Simulation summary

HSE run on HgB18As4P16 (P-42m) finished: calculated band gap = 0.8 eV
HSE run on GeSiTe2Se2 (C2, #5) finished: calculated band gap = 1.4 eV
HSE run on LiMgCd2ZnInS6 (P2/m) finished: calculated band gap = 2.6 eV
HSE run on TiAs2O5 (P2_1, #4) finished: calculated band gap = 4.8 eV
HSE run on YInN2 (Pna2_1, #33) finished: calculated band gap = 2.6 eV
r²SCAN run on TiNiPd2 (Cmcm) finished: calculated band gap = 0.0 eV
HSE run on LuBiO4 (P2/c, #13) finished: calculated band gap = 2.0 eV
r²SCAN run on CrGe2 (P6222), no spin finished: calculated band gap = 0.4 eV
HSE run on La2N3 (I-43d, #220) finished: calculated band gap = 0.8 eV
r²SCAN+D4 run on GeSeS (P21/c) finished: calculated band gap = 2.0 eV
HSE run on Ge2SiO6 (P4_2/mnm, #136) finished: calculated band gap = 4.8 eV
HSE run on InGaN2 (P-4m2, #115) finished: calculated band gap = 1.0 eV; vs observed: In0.5Ga0.5N (alloy, wurtzite, P63mc): band gap = 1.75 eV (film, 295 K, optical absorption)